First-principles data

Calculations on Mo2O3(PO4)2 in Fmm2 with r2SCAN+U yield a bulk modulus of 75 GPa. Calculations on CaPb4Te5 in I4/mmm with r2SCAN+rVV10 yield a bulk modulus of 44 GPa. Calculations on ZnGa4Sb4Te in P1 with r2SCAN+rVV10 yield a bulk modulus of 54 GPa. Calculations on Cs2CdGeTe4 in C2/c with r2SCAN+rVV10 yield a bulk modulus of 18 GPa. With r2SCAN+rVV10, we obtain for K3V5O14 in P-1 a bulk modulus of 26 GPa. With r2SCAN meta-GGA, we obtain for La2NiS in Cmcm a bulk modulus of 58 GPa. Calculations on sternbergite (AgFe2S3) with r2SCAN meta-GGA yield a bulk modulus of 39 GPa. With r2SCAN meta-GGA, we obtain for V6PtBe in Pm-3 a bulk modulus of 187 GPa. With r2SCAN+rVV10, we obtain for AgSn2Sb3 in Cc a bulk modulus of 47 GPa. With r2SCAN+rVV10, we obtain for MgNb2O4 in Pnnm a bulk modulus of 182 GPa. With r2SCAN meta-GGA, we obtain for Rh3Ir5Sb8Se6S2 in R3 a bulk modulus of 136 GPa. With r2SCAN meta-GGA, we obtain for CaTe in P63/mmc a bulk modulus of 31 GPa. As measured, CaTe (Fm-3m) has a bulk modulus of 41.8 GPa (high-pressure X-ray diffraction). With r2SCAN meta-GGA, we obtain for GaAl4Sb4As in I-4 a bulk modulus of 59 GPa. Calculations on K2LiSi4As5Te2 in Cmc21 with r2SCAN meta-GGA yield a bulk modulus of 33 GPa. Calculations on LiMg4Cu4Ge4 in Pmm2 with r2SCAN+rVV10 yield a bulk modulus of 81 GPa. Calculations on SnSb2 in Cmmm with r2SCAN+rVV10 yield a bulk modulus of 60 GPa.